At the DFT-r2SCAN level, LiBeN (#198) shows a cell volume per atom of 7.7 Å3/atom. As measured, LiBeN (P21/c) has a volume of 8.58 Å³/atom (diffraction). At the r2SCAN+D4 level, IrTeCl (#31) shows a cell volume per atom of 22.9 Å3/atom. According to DFT-r2SCAN, Sr$_3$Cu$_2$H$_9$ (#164) has a ρ$_{calc}$ of 4.26 g cm⁻³, an energy above the lowest-energy combination of other phases of 41 meV per atom, a cohesive energy E$_c$ of 2.84 eV atom⁻¹ and an electronic density of states at the Fermi level N(E$_F$) of 0.22 per eV per atom. At the DFT-PBE level, RbTlSe$_2$ (#122) shows a total magnetic moment per atom of 0.00 μB per atom. At the r2SCAN+rVV10 level, tetragonal lanthanum oxide fluoride (#129) shows a formation enthalpy of -4.11 eV atom⁻¹. Experimentally, LaOF (R-3m) has a formation enthalpy of -1211 kJ/mol (powder, 298 K, oxide melt drop solution calorimetry). At the r2SCAN+rVV10 level, manganese(III) oxide hydroxide (#31) shows a cell volume per atom of 8.6 Å3/atom. Experiment gives MnO(OH) (Pnma) a volume of 8.72 Å³/atom (diffraction). At the r2SCAN+rVV10 level, NaMnSi$_2$O$_6$ pyroxene shows a bulk modulus of 131 GPa. At the DFT-PBE level, ordered Cs$_{0.25}$Rb$_{0.75}$F (#221) shows a total magnetic moment per atom of 0.00 μB per atom.